Simulation summary

## ThCdNAs [No. 166], -0.75% uniaxial strain along [11-20]
r2SCAN results
atomic volume: 20.9 A^3/atom

## ScCo2CSi [Fmm2]
r²SCAN+rVV10 results
atomic volume: 11.0 A^3/atom

## trigonal BaSi2, -1.5% biaxial strain in the (10-10) plane
PBEsol results
atomic volume: 23.9 A^3/atom
measured: unstrained BaSi2 (P-3m1): volume = 25.20 Å³/atom (diffraction)

## Ba2CrTaSO5 [No. 107]
AM05 results
remark: not the ground state
largest on-site spin moment: 2.777 μB

## CaC2 [No. 136]
vdW-DF3-opt1 results
lowest q = 0 optical phonon frequency ν_opt (minus sign if imaginary): -89.11 cm⁻¹

## Ca2CuB [No. 160]
PBEsol results
atomic volume: 22.3 A^3/atom

## VFeIrPt [Pmmm]
PBEsol results
remark: doubtful
electronic DOS in a window of about ±0.2 eV centered on the Fermi energy: 0.711 states/eV per atom
Fermi velocity averaged over the Fermi surface: 3.137 10⁵ m/s
spin polarization P close to the Fermi level: -35.14 %
G_Hill: 158.6 GPa
VRH-averaged elastic modulus E: 392.7 GPa
largest on-site spin moment: 2.326 μB

## InGa2Al3N6 [No. 156]
PBEsol results
remark: without LO-TO splitting
highest-frequency Γ mode without LO–TO splitting: 813 cm⁻¹

## ordered BiSbS1.5Te1.5 [No. 166]
rVV10 results
bulk elastic modulus: 38 GPa

## WO2Cl2 [Pmc21], -1% biaxial strain in the (100) plane
r²SCAN+rVV10 results
maximum distance from W to its first-shell neighbors: 1.773 Å
relative change in the (100) interplanar spacing: 0.253 %

## Co2Pt2Al [C2/m]
optB88-vdW results
remark: doubtful: it includes the strain energy of another functional's geometry
formation enthalpy: -0.37 eV/atom

## rock-salt HfC [No. 225], +1.5% uniaxial strain along [110], other dimensions held
HSE06 results
calculated E_gap: 0.00 eV

## Na3Ag3As2 [R-3m]
MS1 results
conduction-band effective mass: 0.15 m0

## Rb2SeCl4IBr [No. 107], +2.4% biaxial strain in the (110) plane
r²SCANh results
calculated E_gap: 2.51 eV

## Ti3NbC2N2 [No. 99]
HSE06 results
calculated E_gap: 0.00 eV

## wurtzite MgSe [P63mc]
HSE06 results
calculated E_gap: 3.67 eV
measured: MgSe (zincblende, F-43m): band gap = 4.0 eV

## Ca4RuIrRh2N4 [Fmmm]
HSE06 results
calculated E_gap: 0.00 eV

## stannite-type Cu2ZnSnSe4, +2% biaxial strain in the (110) plane
GAM results
remark: without LO-TO splitting
highest-frequency Γ mode without LO–TO splitting: 200 cm⁻¹
measured: unstrained Cu2ZnSnSe4 (I-4): highest zone-centre phonon = 236 cm⁻¹ (powder, Raman)

## Cs3AuC4N4 [No. 161]
r2SCAN results
remark: without LO-TO splitting
highest-frequency Γ mode without LO–TO splitting: 2136 cm⁻¹

## CdIn2S4 [No. 82]
PBEsol results
direction-averaged hole mass mh (harmonic mean): 0.399 m0
G_Hill: 16.08 GPa
VRH-averaged elastic modulus E: 40.95 GPa
C11: 40.52 GPa
C12: 23.64 GPa
C13: 24.71 GPa
measured: CdIn2S4 (Fd-3m): hole mass = 0.3 m_e

## TaTiSi [I4/mmm]
OFR2 results
formation enthalpy: -0.56 eV/atom

## ScAgCuZn [No. 216]
LDA results
atomic volume: 15.1 A^3/atom

## YCuOS [P4/nmm], at 5 GPa
AM05 results
atomic volume: 14.0 A^3/atom

## NaK2OCl [No. 127]
r2SCAN results
remark: doubtful
formation enthalpy: -1.60 eV/atom